DFT results

rhombohedral K2PdBr6 (space group R-3) by HSE06+D3(BJ) => calculated minimum direct band gap 1.461 eV
monoclinic Na2Se5 (space group C2/m) by HSE03 => calculated band gap 0.94 eV
C54 TiGe2, +2% uniaxial strain parallel to [100] by LDA => electronic density of states near the Fermi level (within about 0.2 eV) 0.367 states/eV per atom
tetragonal Zr2FeIr (space group P4/mmm), up-up-down spin configuration by rev-vdW-DF2+SOC => electronic density of states near the Fermi level (within about 0.4 eV) 0.747 states/eV per atom, maximum local spin moment 1.186 Bohr magnetons, largest orbital moment magnitude on any atom 0.022 Bohr magnetons
hexagonal GdCdGa (space group P63/mmc) by r2SCAN => total magnetic moment per atom 2.50 μ_B/atom
cubic perovskite CsPbBr3, -0.5% uniaxial strain parallel to [110] by SCAN => atomic volume 41.4 Å^3/atom; vs experiment: unstrained CsPbBr3 (Pm-3m): volume 40.45 Å³/atom (diffraction)
VCr5 (space group Cmmm) by r2SCAN (remark: doubtful: it includes the strain energy of another functional's geometry) => enthalpy of formation 0.18 eV/atom
monoclinic ZnTa2O6 (space group C2) by PBEsol (remark: doubtful) => conduction-band effective mass 1.02 m_0
δ-TiH2 (space group Fm-3m), +1% uniaxial strain along [110] by LAK => electronic density of states near the Fermi level (within about 0.2 eV) 0.379 states/eV per atom, avg. Fermi velocity v_F 2.408 10⁵ m/s, strain energy E_s -3.561 meV/atom, uniaxial stress (tension positive) -2.456 GPa
tetragonal ZrCoGe2 (space group P4/nmm) by r2SCAN => mass per unit volume 7.664 g cm⁻³, mean distance to the closest neighbouring atom 2.542 Å, lattice parameter along the a axis 3.780 Å, unit cell dimension c 8.959 Å, mean bond length between the Zr site and its 12 nearest neighbours 2.894 Å
C-type Y2O3 by MACE-MPA-0 (machine-learned potential) => atomic volume 15.3 Å^3/atom; vs experiment: volume 14.87 Å³/atom (diffraction)
orthorhombic NiRuCu3 (space group Imm2), +1.12% [010]/[100] shear strain by optB88-vdW => electronic density of states near the Fermi level (within about 0.2 eV) 0.895 states/eV per atom